Computed values

Q: What does PBE give for a sheet of HfTe5 (+1.5% biaxial strain in its plane) (remark: doubtful: the k-points may have missed a band edge, or a crossing of bands)?
A: The theoretical E_gap is 0.21 eV.

Q: What does PBE give for TaNb3As2P2 in Pmm2 (biaxially strained by -3.6% in the (001) plane)?
A: The theoretical E_gap is 0.00 eV.

Q: What does PBE give for Pb2HfTiO6 in I4/m (biaxially strained by -1.5% in the (001) plane)?
A: The theoretical E_gap is 2.20 eV.

Q: What does GW (G₀W₀@PBEsol) give for SnO2 in P3221?
A: The theoretical E_gap is 3.39 eV.
In the lab, SnO2 (rutile, P42/mnm) shows a band gap of 3.59 eV (direct forbidden).

Task: estimate the LDA result for SnSbF in P-6m2.
Answer: theoretical E_gap 0.00 eV

Task: estimate the PBEsol result for Ga3Al2P3As2 in R3m (+4.5% shear strain between [0001] and [1-100]).
Answer: theoretical E_gap 0.96 eV

Task: estimate the LDA result for O3-type NaCrO2 (lattice fixed to that of NaGaO2).
Answer: theoretical E_gap 1.23 eV

Q: What does HSE06 give for SnSi3 in R3m (+1.5% uniaxial strain along [11-20], other dimensions held)?
A: The theoretical E_gap is 0.61 eV.

Q: What does PBE give for GaAlAsSb in R3m (uniaxially strained by +0.5% along [0001])?
A: The theoretical E_gap is 0.21 eV.

Q: What does PBEsol give for AlTaO4 in Cmmm (at a pressure of 6 GPa)?
A: The theoretical E_gap is 1.86 eV.

Task: estimate the HSE06@PBE result for a 2D form of BiInSe3.
Answer: theoretical E_gap 1.70 eV

Task: estimate the MS2 result for ZrNb2N3 in P-3m1.
Answer: theoretical E_gap 0.00 eV

Task: estimate the WC result for columbite MgNb2O6 ([100]–[010] shear strain: +2.25%).
Answer: theoretical E_gap 3.54 eV
Experimentally, unstrained MgNb2O6 (Pbcn) has an optical gap of 4.2 eV (single crystal, 15 K, optical absorption edge).

Q: What does PBE+D3(BJ) give for CdZnTe2 in P-4m2 (biaxially strained by -2.4% in the (110) plane)?
A: The theoretical E_gap is 0.87 eV.

Task: estimate the LDA result for SnTiS2Se2 in P2/m.
Answer: theoretical E_gap 0.00 eV

Q: What does r2SCAN give for CoAgAl2 in P4/mmm (uniaxially strained by +2% along [001])?
A: The theoretical E_gap is 0.00 eV.

Task: estimate the PBE result for Sc5C3N in P63mc (at a pressure of 6 GPa).
Answer: theoretical E_gap 0.00 eV

Q: What does HSE06@PBE give for WMoS2Se2 in P-3m1 (uniaxially strained by +1% along [1-100])?
A: The theoretical E_gap is 0.86 eV.
As measured, WMoS2Se2 (alloy, P63/mmc) has an optical gap of 1.74 eV (nanostructure, UV-Vis absorbance).

Q: What does r2SCAN+D3(BJ) give for Sr2AlBiO6 in Fm-3m (at a pressure of 9 GPa)?
A: The theoretical E_gap is 1.52 eV.

Q: What does HSE06 give for Ga2NP in P3m1 (lattice fixed to that of Al2NP)?
A: The theoretical E_gap is 0.00 eV.

Q: What does mBJ give for Ag3SI in R32?
A: The theoretical E_gap is 1.32 eV.
Measurements on Ag3SI (β, Pm-3m) find an optical gap of 1.11 eV (298 K, annealed, photoacoustic spectroscopy).

Task: estimate the GW (G₀W₀@PBE) result for AlN in P-6m2.
Answer: theoretical E_gap 2.84 eV
When AlN (phase not stated) is measured, the band gap is 6.28 eV (5 K, direct, optical absorption).

Q: What does rev-vdW-DF2 give for Ti3ReS8 in P-6m2 (at a pressure of 0.5 GPa)?
A: The theoretical E_gap is 0.00 eV.

Task: estimate the HSE06@PBE result for InF3 in P-3m1 (at 12 GPa).
Answer: theoretical E_gap 6.02 eV
When InF3 (R-3c) at ambient pressure is measured, the band gap is 8.2 eV.

Q: What does PBE0 give for Pb2TeS in R-3m (biaxially strained by +1.5% in the (0001) plane)?
A: The theoretical E_gap is 1.63 eV.

Q: What does HSE06@PBE give for BiPO4 in Cmcm (+2.25% biaxial strain in the (010) plane, other dimensions held)?
A: The theoretical E_gap is 5.21 eV.
In the lab, unstrained BiPO4 (P21/c) shows a band gap of 3.87 eV (powder, diffuse reflectance).

Q: What does HSE06@PBE give for SiO2 in P6222?
A: The theoretical E_gap is 7.28 eV.
In the lab, SiO2 (phase not stated) shows a band gap of 9.0 eV (300 K).

Q: What does optB88-vdW give for Sr2ZrTiO6 in P4/mcc?
A: The theoretical E_gap is 2.55 eV.

Task: estimate the PBE0@PBE result for SrHfO3 in P4/mbm (-4.5% biaxial strain in the (110) plane).
Answer: theoretical E_gap 6.10 eV
Experimentally, unstrained SrHfO3 (cubic perovskite, Pm-3m) has a band gap of 6.1 eV.

Q: What does r2SCAN give for h-BN (biaxially strained by -0.75% in the (0001) plane)?
A: The theoretical E_gap is 4.16 eV.
As measured, unstrained BN (h-BN, P63/mmc) has a band gap of 5.97 eV (approximate).

Task: estimate the HSE03 result for KLiTe in P4/nmm.
Answer: theoretical E_gap 3.01 eV

Q: What does mBJ give for Li2Co3NbO8 in R-3m (uniaxially strained by -3% along [1-100])?
A: The theoretical E_gap is 3.07 eV.